| Crystal | Symmetry | Functional | V/N [Å3/atom] | measured |
|---|---|---|---|---|
| NiNa₄PoO₆ | P1̄ | r2SCAN+U | 11.9 | - |
| Mo₁₄La₃O₃₀ | P1 | r2SCAN+U | 12.4 | - |
| NbVO5 | P21/c | DFT-r2SCAN | 16.3 | - |
| AuFeY₂ | P4/mmm | DFT-r2SCAN | 22.1 | - |
| MnEuTeO₆ | P312 | r2SCAN+U | 13.0 | - |
| HfCa₃Si₂O₉ | P2₁/c | DFT-r2SCAN | 13.0 | volume 12.97 Å³/atom (diffraction) |
| ordered Ba₂.₅Sr₀.₅Pt₂ | C2/m | DFT-r2SCAN | 38.6 | - |
| C₇H₁₀BrNO₄S | P1̄ | r2SCAN+rVV10 | 10.1 | volume 10.61 Å³/atom (298 K, diffraction) |